Computed values

## AlGaIr₂Ca₂ in Ibam
r2SCAN results
V/N: 20.3 A^3/atom

## Gd₂CaK₇B₁₅O₃₀ in R32
r2SCAN results
V/N: 14.1 A^3/atom
measured: volume 13.95 Å³/atom (296 K, diffraction)

## TcCa₃O₆ in R-3
r2SCAN results
V/N: 13.7 A^3/atom

## V(C₄O₄)F·2H₂O in P2₁/c
r²SCAN+U+rVV10 results
V/N: 9.9 A^3/atom
measured: volume 10.15 Å³/atom (295 K, diffraction)

## Ca₆Ba₅ in Immm
r2SCAN results
V/N: 54.8 A^3/atom

## C₃₆H₂₈N₂NiO₂ in P-1
r²SCAN+rVV10 results
V/N: 9.4 A^3/atom

## PtBi2Se in R-3m
r²SCAN+rVV10 results
V/N: 24.9 A^3/atom

## Al₆YGd in P-6m2
r2SCAN results
V/N: 19.8 A^3/atom

## InY₆Si₂Te₃ in C2/m
r²SCAN+rVV10 results
V/N: 27.9 A^3/atom

## Rb2Te2 in Pbam
r²SCAN+rVV10 results
V/N: 38.6 A^3/atom

## Cr3W(PO4)6 in P1
r²SCAN+U results
V/N: 12.6 A^3/atom

## Zn₉Ni₂Ca in P6/mmm
r2SCAN results
V/N: 15.0 A^3/atom

## PbSr₃Na₂O₆ in C2/m
r2SCAN results
V/N: 15.1 A^3/atom

## NiAs in P-6m2
r2SCAN results
V/N: 14.3 A^3/atom
measured: NiAs (P63/mmc): volume 14.07 Å³/atom (diffraction)

## Ba4BiSe2 in I41/amd
r²SCAN+rVV10 results
V/N: 41.7 A^3/atom

## NiY₂La in Cmcm
r2SCAN results
V/N: 28.3 A^3/atom